Simulation summary

We ran PET-OMat-S (machine-learned potential) on Cr3CuZn4 [Im-3m] and found that its energy of formation is 0.22 eV/atom.
We ran LAK on HfTiRu2O8 [P2/m] (remark: doubtful: the average over energy may be far from the value at the Fermi level itself, and can even change the other way) and found that its density of states within about 0.4 eV of the Fermi level is 0.612 states/eV per atom.
We ran rVV10 on GaN (gallium nitride) [Fmm2] (at 1.5 gigapascals) and found that its enthalpy relative to the P63/mmc structure is -47.28 meV/atom.
When Ga4TeSeS2 [P3m1] is calculated with PBE+D3(BJ), the bulk modulus is 31 GPa.
When NbPtSe4 [P2/m] (at 6 gigapascals) is calculated with PBE+D3(BJ), the density of states within about 0.2 eV of the Fermi level is 0.667 states/eV per atom.
When Heusler LiAg2Sn is calculated with revTPSS, the density of states within about 0.2 eV of the Fermi level is 0.226 states/eV per atom and the mean Fermi velocity is 12.30 10⁵ m/s.
We ran r2SCAN on stannite-type Cu2HgSiTe4 (under uniaxial strain of +1.5% in the [110] direction) and found that its energy relative to the unstrained cell is 1.183 meV/atom and its uniaxial stress, positive in tension is 0.911 GPa.
When W2SSe2Te [Cm] (+1.2% shear strain between [001] and [010]) is calculated with optB88-vdW, the computed smallest direct gap is 1.234 eV.
We ran PBEsol on CoCu3Al4 [P3m1] and found that its density of states within about 0.2 eV of the Fermi level is 0.541 states/eV per atom, its spin polarisation near the Fermi level is -23.40 % and its largest spin moment on one atom is 0.951 μB.
We ran SevenNet-l3i5 (machine-learned potential) on Sc2ZnSi [P4/mmm] and found that its elastic constant C11 is 88.79 GPa, its elastic constant C12 is 106.5 GPa, its elastic constant C13 is 74.34 GPa, its elastic constant C33 is 107.7 GPa and its elastic constant C44 is 41.31 GPa.
When GeBi3SbSe7 [P3m1] is calculated with LDA (remark: without LO-TO splitting), the top optical phonon is 200 cm-1.
When unstrained Nb2O5 (C2/c) is measured, the volume is 11.91 Å³/atom (diffraction). We ran LDA on Nb2O5 (niobium pentoxide) [Pmmn] (+1.5% equibiaxial strain in (010)) and found that its volume is 13.8 Å³/atom.